Computed values

* TiMn2 (P63/mmc): PET-OMat-S (machine-learned potential) E_form -0.32 eV atom⁻¹; vs lab value: formation enthalpy = -87 kJ/mol, or -0.3 eV per atom (give or take 0.023, at 298 K, by drop calorimetry)
* Au2InSb3 (No. 44): PBEsol (remark: doubtful: it includes the strain energy of another functional's geometry) E_form 0.05 eV atom⁻¹
* Al3CuNi3Pt (No. 99): PBE E_form -0.58 eV atom⁻¹
* Al3In2Y3N8 (No. 8): PET-OMAD-S (machine-learned potential) E_form -0.99 eV atom⁻¹
* L12 Au3Pd: rSCAN (remark: doubtful: it includes the strain energy of another functional's geometry) E_form -0.06 eV atom⁻¹; vs lab value: Au3Pd (alloy, Fm-3m): formation enthalpy = -32 kJ/mol, or -0.082 eV/atom (298 K, direct reaction calorimetry)
* Ti5C2N3 (No. 12): PBEsol E_form -1.58 eV atom⁻¹
* ZrSi2CGe2 (No. 156): PET-MAD-S 1.6 (machine-learned potential) E_form 0.19 eV atom⁻¹
* VMnLa2O6 (No. 225): PBE (remark: not the ground state) E_form -2.66 eV atom⁻¹
* In2PCl (No. 31): MACE-MPA-0 (machine-learned potential) E_form -0.44 eV atom⁻¹
* NbTaN2 (No. 156): PBEsol E_form -0.92 eV atom⁻¹
* IrLuKO4 (No. 107): SevenNet-l3i5 (machine-learned potential) E_form -1.74 eV atom⁻¹
* K2PbBr6 (P4/mnc): LAK E_form -1.37 eV atom⁻¹
* IrInAs (F-43m): LDA E_form -0.06 eV atom⁻¹
* HfZr3O8 (I-42m): PBE (remark: doubtful: it includes the strain energy of another functional's geometry) E_form -3.55 eV atom⁻¹
* LuSe (P63/mmc): LDA E_form -1.69 eV atom⁻¹
* LiAg3 (P63/mmc): rSCAN (remark: doubtful: it includes the strain energy of another functional's geometry) E_form -0.12 eV atom⁻¹